Simulation summary

Formula; Symmetry; measured; Method; εs
Y₃BiO₆; No. 206; -; r2SCAN; 22.6
BeAl₂O₄; No. 155; BeAl2O4 (chrysoberyl, Pnma): static permittivity 8.93; r2SCAN; 4.3
Be₂TiO₄; No. 18; -; r2SCAN; 26.2
2H-ZnSe; -; ZnSe (F-43m): static permittivity 9.1 (clamped); r2SCAN; 9.3
huntite-type YAl₃(BO₃)₄; -; static permittivity 11.7 (in the basal plane, 295 K, parallel-plate capacitor); r2SCAN; 10.2
BaThF₆; No. 187; -; r2SCAN; 27.3
BaMgScF₇; No. 38; -; r2SCAN; 11.4
CsHfIO₆; No. 13; -; r2SCAN+rVV10; 15.2